* NaCuSe (#63), at 8 GPa: PBEsol (remark: without LO-TO splitting) highest-frequency Γ mode without LO–TO splitting 334 cm^-1
* Pt$_3$Ni$_2$Au (#123), at 2.5 GPa: PBEsol (remark: without LO-TO splitting) highest-frequency Γ mode without LO–TO splitting 254 cm^-1
* InSiCN (#156): PET-OMAD-S (machine-learned potential) (remark: without LO-TO splitting) highest-frequency Γ mode without LO–TO splitting 805 cm^-1
* ordered Sr$_{1.5}$Ca$_{0.5}$Zn (#123): SevenNet-0 (machine-learned potential) (remark: without LO-TO splitting) highest-frequency Γ mode without LO–TO splitting 112 cm^-1
* ordered Si$_{0.1}$Ge$_{0.9}$ (#119), -1.6% uniaxial deformation along [110]: PET-OMAD-S (machine-learned potential) (remark: without LO-TO splitting) highest-frequency Γ mode without LO–TO splitting 383 cm^-1
* V2Rh3 (Immm), at 8 GPa: PBEsol (remark: without LO-TO splitting) highest-frequency Γ mode without LO–TO splitting 275 cm^-1
* ordered Cd$_{0.5}$Zn$_{0.5}$S$_{0.5}$Se$_{0.5}$ (#187): PET-MAD-S 1.6 (machine-learned potential) (remark: without LO-TO splitting) highest-frequency Γ mode without LO–TO splitting 266 cm^-1
* FeRhPt$_4$ (#38), in the unit cell of FeRhNi$_4$: MACE-MPA-0 (machine-learned potential) (remark: without LO-TO splitting) highest-frequency Γ mode without LO–TO splitting 352 cm^-1
* Al$_5$P$_3$Bi$_2$ (#160): HSE06 (remark: without LO-TO splitting) highest-frequency Γ mode without LO–TO splitting 444 cm^-1
* K$_2$SrTa$_2$O$_7$ (#139): r2SCAN (remark: without LO-TO splitting) highest-frequency Γ mode without LO–TO splitting 810 cm^-1
* Mg3Pt2Au (P4/mmm), +1.5% biaxial strain in the (110) plane, other dimensions held: HSE06 (remark: without LO-TO splitting) highest-frequency Γ mode without LO–TO splitting 302 cm^-1
* Cs$_3$OI (#221), in the unit cell of Rb$_3$OI: r2SCAN (remark: without LO-TO splitting) highest-frequency Γ mode without LO–TO splitting 125 cm^-1
* PbCd$_2$Hg$_2$Se$_5$ (#119): PET-OMat-S (machine-learned potential) (remark: without LO-TO splitting) highest-frequency Γ mode without LO–TO splitting 165 cm^-1
* LaMg$_2$Cu$_2$ (#139): MACE-MPA-0 (machine-learned potential) (remark: without LO-TO splitting) highest-frequency Γ mode without LO–TO splitting 272 cm^-1
* GaAl4Sb5 (I-4m2): r2SCAN (remark: without LO-TO splitting) highest-frequency Γ mode without LO–TO splitting 342 cm^-1
* Y$_2$Cu$_3$Zn (#8): MACE-MPA-0 (machine-learned potential) (remark: without LO-TO splitting) highest-frequency Γ mode without LO–TO splitting 186 cm^-1
* RbICl2 (P63/mmc): optB88-vdW (remark: without LO-TO splitting) highest-frequency Γ mode without LO–TO splitting 273 cm^-1
* GaO (Imm2), -1% uniaxial strain along [010]: r2SCAN (remark: without LO-TO splitting) highest-frequency Γ mode without LO–TO splitting 644 cm^-1
* SiSTe (#166), +1.5% equibiaxial strain in (0001): HSE06+D3(BJ) (remark: without LO-TO splitting) highest-frequency Γ mode without LO–TO splitting 440 cm^-1
* Ag$_4$AuSn (#5), -3.6% uniaxial deformation along [001]: HSE06 (remark: without LO-TO splitting) highest-frequency Γ mode without LO–TO splitting 158 cm^-1
* Ge2N2O (I4/mmm): PET-OMAD-S (machine-learned potential) (remark: without LO-TO splitting) highest-frequency Γ mode without LO–TO splitting 927 cm^-1
* La$_2$AuZnSi$_2$ (#187): PBEsol (remark: without LO-TO splitting) highest-frequency Γ mode without LO–TO splitting 308 cm^-1
* defect chalcopyrite ZnIn$_2$Te$_4$: PBEsol (remark: without LO-TO splitting) highest-frequency Γ mode without LO–TO splitting 182 cm^-1 [experimental value: highest zone-centre phonon = 171 cm⁻¹ (far-infrared reflectivity)]
* Ga$_2$Te$_3$ (#9): PBEsol (remark: without LO-TO splitting) highest-frequency Γ mode without LO–TO splitting 232 cm^-1